Computed values

Fe3AlO6 (R32, No. 155) / r2SCAN+U / maximum magnetic moment on an individual atom: 3.91 μB / spontaneous magnetization: 0.00 T / ferromagnetic stabilization energy relative to the lowest competing magnetic order: -218 meV per magnetic atom
Cs2MnCl6 (Fm-3m, No. 225) / r2SCAN+U+rVV10 / maximum magnetic moment on an individual atom: 3.17 μB / spontaneous magnetization: 0.00 T / ferromagnetic stabilization energy relative to the lowest competing magnetic order: -2 meV per magnetic atom
Y2Mn2GaSi (P4mm, No. 99) / DFT (PBE) / maximum magnetic moment on an individual atom: 2.88 μB / spontaneous magnetization: 0.00 T / absolute DOS spin polarization at EF: 0.0 % / ferromagnetic stabilization energy relative to the lowest competing magnetic order: -11 meV per magnetic atom
RbCoO2 (I-42d) / r2SCAN meta-GGA / maximum magnetic moment on an individual atom: 2.54 μB / spontaneous magnetization: 0.00 T / ferromagnetic stabilization energy relative to the lowest competing magnetic order: -287 meV per magnetic atom
tetragonal lithium manganese dioxide (I41/amd, No. 141) / r2SCAN+U / maximum magnetic moment on an individual atom: 3.30 μB / spontaneous magnetization: 0.00 T / ferromagnetic stabilization energy relative to the lowest competing magnetic order: -57 meV per magnetic atom [observed: LiMnO2 (Pmmn): ordered moment 3.69 μB (for Mn, 11 K, neutron powder diffraction)]
KMn4Ru2Te2 (I4/mmm) / r2SCAN meta-GGA / maximum magnetic moment on an individual atom: 3.68 μB / spontaneous magnetization: 0.00 T / absolute DOS spin polarization at EF: 0.0 % / ferromagnetic stabilization energy relative to the lowest competing magnetic order: -248 meV per magnetic atom
NaMn2GaO4 (Pc, No. 7) / r2SCAN meta-GGA / maximum magnetic moment on an individual atom: 3.93 μB / spontaneous magnetization: 0.00 T / ferromagnetic stabilization energy relative to the lowest competing magnetic order: -123 meV per magnetic atom
La2Co15Br2 (P-3, No. 147) / DFT (PBE) / maximum magnetic moment on an individual atom: 1.72 μB / spontaneous magnetization: 0.81 T / absolute DOS spin polarization at EF: 67 % / ferromagnetic stabilization energy relative to the lowest competing magnetic order: 39 meV per magnetic atom